Simulation summary

- ilmenite-type magnesium metagermanate(10-11) slab, 4.1 Å thick film: GW (G₀W₀@r2SCAN) calculated band-gap energy 5.81 eV; vs expt.: bulk MgGeO3 (Pbca): optical gap 5.68 eV (polycrystal, 295 K, diffuse reflectance)
- copper iron antimonide CuFeSb, (11-20)-oriented slab, around 8 Å in thickness: DFT-HSE06 calculated band-gap energy 0.00 eV
- Ti4C2GeSn(11-20) slab (P-6m2), 4.7 Å thick film: r2SCAN+rVV10 calculated band-gap energy 0.00 eV
- ruthenium thallium fluoride RuTlF6 (R-3m), (11-20) facet, 11.6 Å thick film: DFT-r2SCAN calculated band-gap energy 1.43 eV
- ordered PbS0.6Te0.4 (R-3m): HISS calculated band-gap energy 0.95 eV
- Mg2Cd3Se2Te3(100) slab (Imm2), 6.7 Å thick film: HISS (remark: doubtful: the cells may differ in a second way, such as a distortion that only some of them made, so their differences needn't come from the stated change) calculated band-gap energy 2.59 eV
- CaIn2Ga2 (I4/mmm), (100) surface, 6.8 Å film: mTASK calculated band-gap energy 0.00 eV
- intermetallic MgHf2Ni4Al(10-10) slab (P-3m1), 7.1 Å thick film: DFT-HSE06 calculated band-gap energy 0.00 eV
- intermetallic Sc4IrNi2(0001) slab (R-3m), 7.2 Å thick film: DFT-HSE06 calculated band-gap energy 0.00 eV
- CdAl4Sb3AsSe (Pm): B1WC calculated band-gap energy 1.29 eV
- NbMn2S6 (C2/m), sheet, 2 layers: HSE06+D3(BJ) calculated band-gap energy 0.00 eV
- CuTaVO6 (P1): SCAN0 (remark: not the ground state; doubtful: the cells may differ in a second way, such as a distortion that only some of them made, so their differences needn't come from the stated change) calculated band-gap energy 3.90 eV